Computed values

PET-MAD-S 1.6+D3(BJ) (machine-learned potential) run on 2H-WSe2 in P63/mmc finished: C44 = 3.73 GPa, VRH Poisson's ratio = 0.255; vs expt.: WSe2 (2H, P63/mmc): C44 18.6 GPa (few layers, 300 K, Raman spectroscopy with linear chain analysis)
PBE+U run on FeNiO2F2 in Pc finished: magnetic moment = 0.00 Bohr magnetons per atom
GGA-PBE run on GePb4 in R-3m finished: cell volume per atom = 39.8 Å3/atom
revPBE run on PdMg2Zn in P4/mmm finished: cell volume per atom = 17.3 Å3/atom